DFT results

Compound, Symmetry, System, Functional, Remark, Result, experiment
LiMn2O3, No. 15, under biaxial strain of +2% in the (100) plane, MACE-MPA-0 (machine-learned potential), not the ground state, volume 10.6 Å³/atom, -
ordered BaZr0.5Ti0.5O3, No. 99, +2% strain applied along the [100] axis, PET-MAD-S 1.6 (machine-learned potential), -, "energy relative to the unstrained cell 4.254 meV/atom; uniaxial stress, positive in tension 4.858 GPa", -
SrCd2As2, No. 164, +3% strain applied along the [1-100] axis, GW (G₀W₀@PBE), -, calculated band gap 0.57 eV, -
WTe2 (tungsten ditelluride), -, "sheet, strained -1.6% along both in-plane axes", WC, -, density of states within about 0.2 eV of the Fermi level 0.186 states/eV per atom, -
Pb3ZrNb2O9, No. 6, in the unit cell of Pb3ZrTi2O9, SCAN, -, density of states within about 0.4 eV of the Fermi level 0.300 states/eV per atom, -
Sn3SSeTe, No. 156, -, PBEsol, -, bulk modulus 55 GPa, -
PbCdS2, No. 31, in the unit cell of PbCdSe2, LDA, -, calculated band gap 1.11 eV, -
PbCdTe2, No. 166, "+1% (0001) biaxial strain, out-of-plane dimension fixed", PET-OMat-S (machine-learned potential), -, "energy relative to the unstrained cell 1.832 meV/atom; mean in-plane stress, positive in tension 0.902 GPa", -
ordered Ge0.25Si0.75, No. 156, -, r²SCAN, -, bulk modulus 91 GPa, -
ordered Ge0.5Si1.5C3, No. 160, pressure: 1 GPa, rev-vdW-DF2, -, volume 10.1 Å³/atom, -
tetragonal hafnium dihydride, -, -, PBEsol, -, density 11.79 g/cm³; mean distance to the nearest neighbour 2.031 Å; lattice constant a 3.468 Å; lattice constant c 4.228 Å; mean distance from the Hf site to its 8 nearest neighbours 2.031 Å, "density 11.4 g/cm³ (tetragonal, 298 K), a = 3.461, c = 4.395 Å (diffraction)"
PtCoGeSi, No. 6, -, PBEsol, -, density of states within about 0.2 eV of the Fermi level 0.256 states/eV per atom, -
Pt4Pd, No. 166, -, PBE, -, bulk modulus 231 GPa, -
FePt2Ni9, P4/mmm, +1% biaxial strain in the (110) plane, PBE, -, density of states within about 0.4 eV of the Fermi level 1.224 states/eV per atom; spin polarisation near the Fermi level -55.37 %; largest spin moment on one atom 2.828 μB, -
Ba2PbZrO6, No. 123, -, r²SCAN, doubtful, hole mass (harmonic mean over directions) 1.242 m_e, -
HfZrSe4, I-4m2, -, SevenNet-0+D3(BJ) (machine-learned potential), -, bulk modulus 40 GPa, -
SrEu3O4, No. 221, in the unit cell of BaEu3O4, PBEsol, -, magnetic moment 2.62 μB/atom, -
ordered Ga0.75Al0.25P0.25Sb0.75, No. 8, strained +1.2% in shear between [100] and [010], PBE, -, energy relative to the unstrained cell 0.322 meV/atom; shear stress 0.310 GPa, -
Li5AgCl6, No. 12, under biaxial strain of +1% in the (010) plane, LDA, -, volume 16.4 Å³/atom, -
ordered W0.5Mo0.5O3, No. 12, -, r²SCAN, -, density 5.970 g/cm³; mean distance to the nearest neighbour 1.899 Å; lattice constant a 9.082 Å; lattice constant b 5.378 Å; lattice constant c 5.239 Å; β of the conventional cell 125.2 °, -
alpha-molybdenum digermanide, -, under biaxial strain of -1.5% in the (001) plane, SevenNet-0 (machine-learned potential), -, "energy relative to the unstrained cell 5.604 meV/atom; mean in-plane stress, positive in tension -3.716 GPa", -
CoNiCu, No. 5, under biaxial strain of -4.5% in the (010) plane, MACE-MPA-0 (machine-learned potential), -, volume 10.7 Å³/atom, -
TiO2 (titanium dioxide), No. 227, under biaxial strain of -1.5% in the (001) plane, PBE+U, -, "energy relative to the unstrained cell 1.997 meV/atom; mean in-plane stress, positive in tension -0.828 GPa", -
Li2O, Pn-3m, -, r²SCAN, without LO-TO splitting, highest zone-center phonon 751 cm-1, "Li2O (antifluorite, Fm-3m): highest zone-centre phonon 520 cm⁻¹ (powder, Raman spectroscopy)"
GeSi2, No. 12, +2.4% strain applied along the [100] axis, Tersoff (force field), without LO-TO splitting, highest zone-center phonon 513 cm-1, -
NaBaHfBiO6, No. 131, -, SevenNet-0 (machine-learned potential), -, highest zone-centre vibration of the computed cell 747.8 cm⁻¹; energy relative to the F-43m order 1.144 meV/atom, -
zinc-blende Si0.5Ge0.5, No. 216, under biaxial strain of +2.4% in the (110) plane, PET-MAD-S 1.6 (machine-learned potential), without LO-TO splitting, highest zone-center phonon 404 cm-1, "Si0.5Ge0.5 (diamond-type random alloy, Fd-3m): highest zone-centre phonon 490 cm⁻¹ (film, 300 K, Raman scattering)"
InGaO3, No. 8, +1.5% strain applied along the [010] axis, PBEsol, -, calculated smallest direct gap 1.228 eV, "unstrained InGaO3 (β-Ga2O3 type, C2/m): band gap 3.3 eV (approximate)"
ordered Sn0.25Si0.75, No. 156, strained +1.5% in shear between [11-20] and [0001], optB88-vdW, -, density of states within about 0.4 eV of the Fermi level 0.159 states/eV per atom, -
In2AsN, No. 115, under biaxial strain of -1% in the (001) plane, r²SCAN+rVV10, doubtful, density of states within about 0.2 eV of the Fermi level 0.114 states/eV per atom, -
Mg3Co5O8, No. 156, -, MACE-MPA-0 (machine-learned potential), not the ground state, bulk modulus 140 GPa, -
Fe2PtNi9, No. 65, -, EAM (force field), -, bulk modulus 179 GPa, -